First-principles data

crystal & space group & case & theory & remark & result & experiment \\
\hline
Ba$_2$NiF$_6$ & - & slab model of the (0001) surface, ≈9-Å-thick layer with the outermost Ba substituted by Ca, indices in the ordered crystal's lattice basis & DFT-PBEsol & - & ⟨d$_{NN}$⟩ 2.091 angstrom; thickness excluding van der Waals radii 6.513 angstrom; substituent–host nearest-neighbor distance in the film 2.289 angstrom & - \\
Ru$_2$Co$_3$Ni$_5$ & #156 & - & PBEsol+DMFT & - & largest persistent d-electron local moment in the paramagnet 1.040 μ_B; largest equal-time local magnetic moment of any d shell 1.695 μ_B & - \\
Al$_2$O$_3$ & #60 & Te substituting for Al (TeAl), with 6.25% tellurium & DFT-HSE06 & - & calculated maximum gap around the Fermi energy 2.395 eV; calculated HOMO-LUMO energy gap ΔE$_{HL}$ 1.870 eV; total spin moment per cell 1 μ_B; largest atomic spin magnetic moment 0.214 μ_B & undoped Al2O3 (R-3c): band gap = 8.8 eV \\
wurtzite GaN & P63mc & Au substituting for Ga, 25% Au & SCAN & doubtful & total spin moment per cell 0.140 μ_B; largest atomic spin magnetic moment 0.055 μ_B & - \\
Ca2SnTe3 & P-3m1 & (11-20) surface, 8.9 Å film & HISS & doubtful: it includes the strain energy of another functional's geometry & surface energy γ 0.5 J m⁻² & - \\
Pd$_3$In & #221 & Be substituting for In (BeIn), 1 out of 8 & DFT-HSE06 & - & near-Fermi-level density of states (DOS, window half-width ≈ 0.4 eV) 0.555 states/eV per atom & - \\
Mg$_2$La$_3$Au$_3$Sn & #38 & - & DFT-PBEsol & - & V/N 24 Å³ per atom & - \\
TaW5As6 & Amm2 & - & vdW-DF-C09 & - & near-Fermi-level density of states (DOS, window half-width ≈ 0.4 eV) 0.559 states/eV per atom & - \\
FrMnBr3 & P63/mmc & (10-10) surface, 6.6 Å film & DFT-HSE06 & not the ground state & magnetization M 1.0 Bohr magnetons per atom & - \\
MgWRh$_2$ & #123 & Ta substituting for W (TaW), 1 out of 8 & PET-MAD-S 1.6 (machine-learned potential) & - & energy of substitution -1.3 eV & - \\
YGe$_2$TaO$_8$ & #82 & neutral Ta-on-Ge antisite (TaGe) (site 1 of 2), 24 atoms per supercell & DFT-PBEsol & - & calculated maximum gap around the Fermi energy 3.356 eV; calculated HOMO-LUMO energy gap ΔE$_{HL}$ 0.000 eV & - \\
(110)-oriented Sc$_2$AgGa surface & #123 & film 9.3 angstroms in thickness & DFT-PBEsol & - & near-Fermi-level density of states (DOS, window half-width ≈ 0.2 eV) 0.939 states/eV per atom & - \\
(11$\bar{2}$0)-oriented GaB$_3$N$_3$P surface & #156 & film 7.2 angstroms in thickness & r²SCAN+rVV10 & - & surface energy γ 0.2 J m⁻² & - \\
(11$\bar{2}$0)-oriented HfTaNb surface & #156 & film 9.4 angstroms in thickness & DFT-HSE06 & - & near-Fermi-level density of states (DOS, window half-width ≈ 0.2 eV) 0.957 states/eV per atom & - \\
LuLaO$_2$ & #166 & neutral H interstitial (H$_\text{i}$), 28-atom supercell, elemental reference states & DFT-r2SCAN & - & E$_{form}$ 0.0 eV & - \\
(111)-oriented Mn$_3$Ir surface & #221 & film 8.2 angstroms in thickness & DFT-r2SCAN & doubtful & surface energy γ 1.5 J m⁻² & - \\
Zr$_6$CoCl$_{15}$ & #229 & neutral vacant Cl site (VCl) (site 1 of 2), 44 atoms per supercell & DFT-r2SCAN & - & total spin moment per cell 1 μ_B; largest atomic spin magnetic moment 0.574 μ_B & - \\
(100)-oriented Hf$_4$Rh$_3$Zn surface & #139 & film 9.2 angstroms in thickness & DFT-r2SCAN & - & near-Fermi-level density of states (DOS, window half-width ≈ 0.2 eV) 0.581 states/eV per atom & - \\
V$_2$Pt$_9$Au & #123 & - & DFT (LDA) & - & near-Fermi-level density of states (DOS, window half-width ≈ 0.4 eV) 1.085 states/eV per atom; electron spin polarization in an energy window around E$_F$ 18.60 %; largest atomic spin magnetic moment 0.465 μ_B & - \\
MgTi$_2$Ir$_2$ & #127 & - & MACE-MPA-0 (machine-learned potential) & - & formation energy -0.7 eV/atom & - \\
(11$\bar{2}$0)-oriented BaIrIn$_2$ surface & #160 & film 9.3 angstroms in thickness & DFT-r2SCAN & - & near-Fermi-level density of states (DOS, window half-width ≈ 0.2 eV) 0.775 states/eV per atom & - \\
(110)-oriented Sr$_2$PdAg surface & #123 & film 5.3 angstroms in thickness & DFT-r2SCAN & - & calculated band gap 0.0 eV & - \\
ordered Hf$_{0.5}$Ti$_{0.5}$SSe & #12 & nanosheet, 1L nanosheet & DFT-r2SCAN & doubtful: it includes the strain energy of another functional's geometry & formation energy -1.5 eV/atom & - \\
NbRhAu & I4mm & (110) surface, 7.1 Å film & r²SCAN+SOC & - & calculated band gap 0.0 eV & - \\